Computed values

| Crystal | Symmetry | System | Functional | Atomic volume [Å³/atom] | experimental value |
|---|---|---|---|---|---|
| V3Nb2Al | #123 | - | GGA-PBEsol | 14.9 | - |
| LaAu2CuGa2 | #164 | - | GGA-PBEsol | 19.2 | - |
| LaYO3 (lanthanum yttriate) | #148 | - | GGA-PBEsol | 15.7 | - |
| Ir8CuAg | #83 | - | MACE-MPA-0 (machine-learned potential) | 14.3 | - |
| NpNi2Ge2 | #123 | +1.5% uniaxial deformation along [001] | GGA-PBEsol | 15.4 | - |
| LaAlO3 (lanthanum aluminium oxide) | #156 | - | SevenNet-0 (machine-learned potential) | 14.1 | LaAlO3 (Pm-3m): volume = 11.11 Å³/atom (diffraction) |
| CTe2 (carbon ditelluride) | #60 | - | HSE06+D3(BJ) | 31.0 | - |
| C2H8FN4O4P | Cc | - | r²SCAN+D3(BJ) | 9.1 | volume = 9.40 Å³/atom (120 K, diffraction) |